First-principles data

Crystal & Symmetry & System & measured & Functional & Result \\
\hline
CoPtPdZn & Pmm2 & biaxially strained by -2% in the (100) plane & - & DFT-PBE & lattice constant a 2.837 Å; lattice constant b 3.546 Å; lattice constant c 5.461 Å; density 12.87 g/cm³; mean distance to the nearest neighbour 2.626 Å; shortest distance from Pd to its first shell of neighbours 2.641 Å \\
VSnSe4 & - & sheet, -0.5% uniaxial strain in its plane, at right angles to a shortest lattice vector & - & DFT-PBEsol & lattice constant a 3.483 Å; lattice constant b 6.532 Å; mean distance to the nearest neighbour 2.524 Å; height between the outermost atoms 3.129 Å; shortest distance from Se to its first shell of neighbours 2.473 Å; longest distance from Se to its first shell of neighbours 2.710 Å \\
Fe2CoNi & P4/mmm & - & - & DFT-PBEsol & lattice constant a 2.875 Å; density 8.672 g/cm³; mean distance to the nearest neighbour 2.427 Å \\
TiNbMo4 & P2/m & 6 GPa & - & DFT (r2SCAN) & lattice constant a 2.776 Å; lattice constant b 4.417 Å; lattice constant c 7.644 Å; density 9.293 g/cm³; mean distance to the nearest neighbour 2.685 Å; shortest distance from Ti to its first shell of neighbours 2.699 Å \\
SnSiO4 & C2 & +3% biaxial strain in the (010) plane & - & DFT (LDA) & lattice constant a 5.318 Å; lattice constant b 9.074 Å; lattice constant c 8.957 Å; density 3.240 g/cm³; mean distance to the nearest neighbour 1.690 Å; shortest distance from Sn to its first shell of neighbours 1.903 Å \\
Si2GeO6 & C222 & biaxially strained by +2% in the (001) plane & - & DFT (r2SCAN) & lattice constant a 5.222 Å; lattice constant b 9.205 Å; lattice constant c 5.515 Å; density 2.817 g/cm³; mean distance to the nearest neighbour 1.628 Å; shortest distance from Ge to its first shell of neighbours 1.732 Å \\
MgZn3SnO6 & R3m & under uniaxial strain of -1% in the [1-100] direction & - & DFT-PBE & lattice constant a 3.362 Å; lattice constant c 41.12 Å; density 5.346 g/cm³; mean distance to the nearest neighbour 2.018 Å; shortest distance from Zn to its first shell of neighbours 2.006 Å; longest distance from Zn to its first shell of neighbours 2.301 Å \\
CePtGa3 & I-4m2 & - & - & DFT-PBEsol & lattice constant a 4.155 Å; lattice constant c 10.61 Å; density 9.867 g/cm³; mean distance to the nearest neighbour 2.615 Å \\
In2AlP2As & P3m1 & biaxially strained by -3% in the (0001) plane & - & DFT-PBE & lattice constant a 4.037 Å; lattice constant c 10.35 Å; density 4.476 g/cm³; mean distance to the nearest neighbour 2.463 Å; shortest distance from P to its first shell of neighbours 2.369 Å; longest distance from P to its first shell of neighbours 2.559 Å \\
B2AlP2As & P3m1 & +2.4% uniaxial strain along [0001] & - & DFT-PBE & lattice constant a 3.472 Å; lattice constant c 8.985 Å; density 3.283 g/cm³; mean distance to the nearest neighbour 2.066 Å; shortest distance from P to its first shell of neighbours 1.988 Å; longest distance from P to its first shell of neighbours 2.104 Å \\
Ba2YInSe5 & Cmc21 & - & a = 4.252, b = 18.74, c = 13.271 Å (153 K, diffraction, on the paper's own axes) & DFT-PBEsol & lattice constant a 4.244 Å; lattice constant b 18.61 Å; lattice constant c 13.16 Å; density 5.580 g/cm³; mean distance to the nearest neighbour 2.797 Å \\
In3P2As & P-3m1 & - & - & DFT (r2SCAN) & lattice constant a 3.922 Å; lattice constant c 9.683 Å; density 6.197 g/cm³; mean distance to the nearest neighbour 2.758 Å \\
InGa2N3 & P3m1 & - & - & DFT-PBE & lattice constant a 3.335 Å; lattice constant c 16.41 Å; density 6.226 g/cm³; mean distance to the nearest neighbour 1.993 Å \\
SnBiSbSe4 & - & sheet & - & DFT-PBE & lattice constant a 4.166 Å; mean distance to the nearest neighbour 2.914 Å; height between the outermost atoms 10.51 Å \\
AlN & F-43m & - & a = 4.38 Å (zincblende, 298 K); AlN (wurtzite, P63mc): density 3.26 g/cm³ (300 K) & DFT-PBEsol & lattice constant a 4.378 Å; density 3.245 g/cm³; mean distance to the nearest neighbour 1.896 Å; shortest distance from N to its first shell of neighbours 1.896 Å; longest distance from N to its first shell of neighbours 1.896 Å \\
TiSi4C5 & R3m & - & - & DFT-PBEsol & lattice constant a 3.113 Å; lattice constant c 38.72 Å; density 3.376 g/cm³; mean distance to the nearest neighbour 1.901 Å; shortest distance from C to its first shell of neighbours 1.881 Å; longest distance from C to its first shell of neighbours 2.058 Å \\